Computed values

Formula, Space group, System, Functional, Atomic volume [Å³ per atom], experiment
Au2Pd3NiIn2, Amm2, -, MACE-MPA-0 (machine-learned potential), 16.8, -
Cu6Si2O7, #13, -, r²SCAN, 11.4, -
15R-zinc(II) sulfide, -, -, r²SCAN, 19.6, "volume = 19.85 Å³/atom (15-layer polytype, diffraction)"
Sr2RhCdN, #123, +1% axial strain in the [001] direction, PBEsol, 22.2, -
Na2SiMoN4, #82, (001) in-plane biaxial strain of +1.5%, PET-OMAD-S+D3(BJ) (machine-learned potential), 13.3, -
FeCo4Ni8, #12, at 6 GPa, r²SCAN, 10.4, -
LuScNb2Si2, #51, -, r²SCAN, 19.2, -
Co2Pt4AuCu, P4mm, -1.5% biaxial strain in the (110) plane, EAM (force field), 13.5, -
MgHfTiO5, #36, -, PBEsol, 12.2, -
HfMo3N4, #12, -3% axial strain in the [001] direction, PBEsol, 10.1, -
VSi, P213, -, MACE-MPA-0 (machine-learned potential), 13.3, -
Fe7Ni2, P-3m1, +2.4% biaxial strain in the (0001) plane, PBEsol, 11.5, -
MgHgS2, Pmc21, -, AM05, 24.5, -
Sn2Pb2GeSTe4, #44, (001) in-plane biaxial strain of +0.5%, SevenNet-l3i5 (machine-learned potential), 32.3, -
Ir2P3N, P21, -, SG4, 13.6, -
Sc3Pt2Ga, #71, (010) in-plane biaxial strain of +1%, PBEsol, 18.5, -
WNb2Mo4, #160, -, r²SCAN, 16.8, -
TlSrF3, #221, -, MS1, 21.5, -
Nb2CrMo, #123, -, MACE-MPA-0 (machine-learned potential), 16.1, -
RaNiCl6, R-3m, -, PET-MAD-S 1.6 (machine-learned potential), 25.7, -
HfTiZr4In4, #83, -, PET-OMat-S (machine-learned potential), 22.7, -
C8H4As2, #14, at 3 GPa, HSE06+D3(BJ), 11.9, -
MnOs4Co2Pd, #139, -, MACE-MPA-0 (machine-learned potential), 13.5, -
SrMoTeO6, #149, -, SevenNet-0 (machine-learned potential), 15.0, -